First-principles data

cubic double perovskite strontium aluminum tantalate
functional: GGA-PBE
cell length a: 7.860 Å
theoretical density: 6.554 g cm⁻³
avg. NN distance rNN: 2.108 Å
average nearest-neighbor distance around Sr (CN = 12): 2.779 Å
experiment: a = 7.795 Å (polycrystal)

Cs2Ga2Cl3F3 (R3m, rhombohedral)
functional: GGA-PBEsol
enthalpy of formation: -2.11 eV/atom

HfZrO4 (Pmmn), neutral O vacancy (site 3 of 4), 48-atom cell
functional: GGA-PBE
largest displacement of a host atom: 0.182 Å

BeTa3Ga (C2/m), Al substituting for Ga, 1 in 6
functional: MACE-MPA-0 (machine-learned potential)
substitution energy: 0.18 eV